Computed values

When Co5Ge (cobalt germanide) (#10) is calculated with hybrid DFT (HSE06), the volume is 12 A^3/atom. We ran MS0 on the Ti-Rh-Ag-Al compound TiRhAg2Al8 (#89) and found that its density of states within about 0.4 eV of the Fermi energy is 0.434 states/eV per atom. Experimentally, GaAs (F-43m) has a highest zone-centre phonon of 267.5 cm⁻¹ (zone-centre TO phonon). We ran DFT (LDA) on zinc-blende gallium arsenide (remark: without LO-TO splitting) and found that its highest phonon wavenumber at q = 0 (without LO–TO splitting) is 273 1/cm. When scrutinyite (lead dioxide) (under uniaxial strain of -1% in the [100] direction) is calculated with DFT (LDA), the strain-induced change in total energy is 0.335 meV atom⁻¹ and the stress along the uniaxial loading direction (positive for tension) is -0.821 GPa. We ran r2SCAN+D3(BJ)-ATM on ordered CuAlTeSe0.5S0.5 (#1) and found that its E_form is -0.6 eV/atom. We ran DFT (PBEsol) on ordered Zn0.75Cd0.25S0.25Se0.5Te0.25 (#1) (under uniaxial strain of -0.8% in the [001] direction) (remark: doubtful) and found that its ε∞ (isotropic average) is 7.730 and its directionally averaged long-wavelength refractive index is 2.780. We ran DFT (r2SCAN) on ordered GaAl0.5In0.5NAs (#6) and found that its density of states within about 0.4 eV of the Fermi energy is 0.022 states/eV per atom, its Γ-point frequency of the computational cell's topmost phonon branch is 652.7 1/cm and its alloy formation enthalpy from the Pmn21 parent compounds GaAlNAs and GaInNAs is 8.030 meV atom⁻¹. We ran DFT (r2SCAN) on Ca2PdO4 (calcium palladium oxide) (#65) and found that its conduction-band effective mass is 1.41 m₀. We ran PET-MAD-S 1.6 (machine-learned potential) on the Ba-Ca-Zn compound BaCaZn (#123) and found that its K0 is 19 GPa. When TiCo4Al3 (I4/mmm) is calculated with DFT (PBEsol), the polycrystalline transverse sound velocity is 3.592 km/s and the Debye temperature derived from elastic moduli is 528.4 K. Experimentally, ZrO2 (P21/c) at ambient pressure has a band gap of 5.5 eV. We ran hybrid DFT (HSE06) on monoclinic ZrO2 (P21/c) (at 5 GPa) and found that its calculated E_gap is 5.4 eV. In the lab, unstrained LiTaO3 (R3c) shows a smallest direct gap of 4.9 eV (298 K). When ferroelectric lithium tantalate (#161) (+1.6% isotropic strain within the (10-10) plane) is calculated with DFT (LDA), the calculated minimum direct energy gap is 3.656 eV. We ran hybrid DFT (HSE06) on Be2CdSe3 (beryllium cadmium selenide) (#9) and found that its average distance from Cd to its 4 nearest neighbors is 2.618 Å. When SrNbF7 (strontium niobium fluoride) (#11) is calculated with r2SCAN+D3(BJ)-ATM, the total (electronic + ionic) dielectric constant is 9. We ran hybrid DFT (HSE06) on MgCdSi2P4 (I-4) (+2.4% biaxial strain in the (001) plane, other dimensions held) and found that its calculated E_gap is 2.1 eV. We ran DFT (r2SCAN) on ordered Ta0.5Nb0.5Mo (#123) and found that its ρλ perpendicular to the c-axis is 6.796 10⁻¹⁶ Ω m² and its out-of-plane (c-axis) ρλ product is 7.005 10⁻¹⁶ Ω m². We ran DD-PBE0 on ordered Ga0.75Al0.25P0.25As0.75 (#38) (-0.75% isotropic strain within the (001) plane) and found that its calculated minimum direct energy gap is 1.508 eV. When SnZnLi2Se2Te2 (#5) is calculated with DFT (r2SCAN), the volume is 28 A^3/atom. We ran hybrid DFT (HSE06) on the La-Cu-Zn-Ga compound LaCuZnGa2 (#119) and found that its volume is 19 A^3/atom. We ran HSE06+D3(BJ) on Hf2ZrSSe5 (P3m1) (on the lattice of Hf2TiSSe5) and found that its calculated minimum direct energy gap is 1.718 eV. We ran BLYP on BaZrN2 (barium zirconium nitride) (#129) (remark: without LO-TO splitting) and found that its highest phonon wavenumber at q = 0 (without LO–TO splitting) is 673 1/cm. We ran DFT (PBEsol) on CaRhAs (P-6m2) and found that its lowest optical phonon frequency at Γ (imaginary shown as negative) is 122.8 1/cm. When the Ag-Sn compound Ag5Sn (#5) is calculated with mBEEF, the volume is 18 A^3/atom. When the Zr-Ru-Rh compound Zr2RuRh (#225) is calculated with DFT (r2SCAN), the E_form is -0.8 eV/atom. We ran MEAM (force field) on the Mn-Co compound MnCo (#221) and found that its volume is 11 A^3/atom. When ZrCu2Ge (zirconium copper germanide) (#225) is calculated with DFT (r2SCAN) (remark: without LO-TO splitting), the highest phonon wavenumber at q = 0 (without LO–TO splitting) is 194 1/cm. We ran RPA@r2SCAN on LaRh2PtB (P4/mmm) and found that its E_form is -0.7 eV/atom. We ran PET-OMat-S (machine-learned potential) on RbKAuP (rubidium potassium gold phosphide) (#11) and found that its polycrystalline shear modulus in the Voigt-Reuss-Hill approximation is 6.17 GPa, its Young's modulus (Voigt–Reuss–Hill average) is 16.77 GPa, its νH is 0.359, its longitudinal sound velocity vl (polycrystalline) is 2.450 km/s, its polycrystalline transverse sound velocity is 1.148 km/s and its Debye temperature derived from elastic moduli is 122.1 K. We ran DD-r2SCANH on ordered In2S2Te0.5Se0.5 (#44) and found that its calculated E_gap is 3.1 eV. We ran PBE0+SOC on Al2GeS (#122) and found that its volume is 22 A^3/atom. We ran DFT (r2SCAN) on Zr2Si3C5 (#44) (keeping the Ti2Si3C5 lattice) and found that its calculated minimum direct energy gap is 0.791 eV. We ran mBEEF on VRu3 (P63/mmc) and found that its volume is 13 A^3/atom.